WSSe (space group R3m), +0.75% (0001) biaxial strain by PBE+D3(BJ) -> calculated bandgap 0.83 eV; vs expt.: WSSe (R3m): optical gap = 1.77 eV (film, 1 layer, 295 K, micro-photoluminescence peak)
Cs2Pb2Cl3Br3 (space group Cm), -0.8% biaxial strain in the (100) plane by HSE06@PBE -> calculated bandgap 2.00 eV; vs expt.: unstrained CsPbBr1.5Cl1.5 (alloy, Pnma): band gap = 2.72 eV